Simulation summary

MnNi4Ga3 (space group No. 123)
functional: DFT (r2SCAN)
remark: not an altermagnet
current spin polarization along the optimal direction: 0.00 %
maximum altermagnetic spin splitting: 0.00 eV
avg. altermagnetic splitting ΔE_avg: 0.000 eV

Li8La4TiNb7O28 (space group No. 8)
functional: DFT (r2SCAN)
enthalpy of formation: -3.02 eV/atom

ZnGa2S4 (space group No. 111)
functional: DFT (r2SCAN)
mass per unit volume: 3.81 g/cm3
formation energy with respect to competing phases: 9 meV atom⁻¹
cohesive energy Ec: 3.59 eV/atom
observed: ZnGa2S4 (phase not stated): density 3.8 g/cm³ (structure assignment uncertain)

Sr2O(CN2) (space group R-3m)
functional: derived from diffusion Monte Carlo on cohesion (with LDA's fixed nodes) and from the RPA on formation and cohesion (on r2SCAN's orbitals)
RPA underestimation of the cohesive energy: 0.24 eV/atom

(111) Mn7Fe surface (space group No. 225)
functional: DFT (r2SCAN)
γ_surf: 1.80 J m-2

Y2MgO (space group No. 166)
functional: DFT (PBEsol)
net magnetic moment μ: 0.00 Bohr magnetons per atom

(001) Pd5P surface (space group No. 12)
functional: DFT (r2SCAN)
E_vac − EF: 4.67 eV

Na3GdCl6 (space group No. 148)
functional: r2SCAN+rVV10
mass per unit volume: 2.78 g/cm3
formation energy with respect to competing phases: 29 meV atom⁻¹
cohesive energy Ec: 3.89 eV/atom

MgIn2S4 (space group No. 227)
functional: r2SCAN+rVV10
volume: 22.3 Å3/atom
observed: volume 21.80 Å³/atom (diffraction)

Li5SbO5 (space group No. 12)
functional: DFT (r2SCAN)
bulk modulus: 103 GPa

CuCd2AlSe4 (space group No. 121)
functional: DFT (r2SCAN)
calculated band gap: 0.94 eV

Hg3BeS4 (space group No. 121)
functional: DFT (r2SCAN)
relative mass loss Δm/m0 for the first S removal step: 13.0 %

ScBO3 (space group No. 63)
functional: diffusion Monte Carlo on cohesion (with LDA's fixed nodes)
DMC cohesive energy: 6.92 eV/atom

MnCoGe (space group P63mc)
functional: DFT (r2SCAN)
enthalpy of formation: -0.18 eV/atom

ZrTa3N6 (space group No. 11)
functional: DFT (r2SCAN)
volume: 10.2 Å3/atom

BeZnSn2As4 (space group I-4)
functional: DD-RSH-CAM with spin-orbit coupling
calculated smallest vertical gap relative to the band gap Eg, both from DD-RSH-CAM: 0.00 eV

(102) Rb2CrF5 surface (space group No. 62)
functional: r2SCAN+rVV10
γ_surf: 0.42 J m-2

Fe6CoSi (space group No. 123)
functional: r2SCAN+DMFT at 600 K with a fixed double counting, paramagnetic
DMFT bandgap Eg in the PM phase: 0.0 eV
largest instantaneous local magnetic moment along one axis from DMFT: 2.49 μ_B
maximum persistent local magnetic moment along one axis in the paramagnetic state (DMFT): 2.14 μ_B

(110) Pd2SeI2 surface (space group No. 141)
functional: r2SCAN+rVV10
γ_surf: 0.38 J m-2

Li2Pt (space group No. 191)
functional: DFT (r2SCAN)
mass per unit volume: 8.66 g/cm3
formation energy with respect to competing phases: -53 meV atom⁻¹
cohesive energy Ec: 3.50 eV/atom
electronic density of states at the Fermi level N(EF): 0.22 per eV per atom

KSnSb (space group No. 186)
functional: DFT (r2SCAN)
modulus of rigidity (G): 15 GPa
elastic modulus: 38 GPa

2H-CuAlO2
functional: hybrid DFT (HSE06)
K_HSE06: 183.3 GPa
elastic shear modulus μ at the HSE06 level: 82 GPa
E (HSE06): 215 GPa
observed: CuAlO2 (R-3m): bulk modulus 200 GPa (high-pressure X-ray diffraction)

ordered Hf0.75Zr0.25C (space group No. 221)
functional: DFT (r2SCAN)
modulus of rigidity (G): 189 GPa
elastic modulus: 449 GPa

SrCo4As12 (space group No. 204), double counting: fixed, kelvin: 600
functional: r2SCAN+DMFT at 600 K with a fixed double counting
relative DMFT spectral weight of the magnetic ions at the poorer gap edge (taken as 0 for no gap or a gap set by a wide band): 0.00 %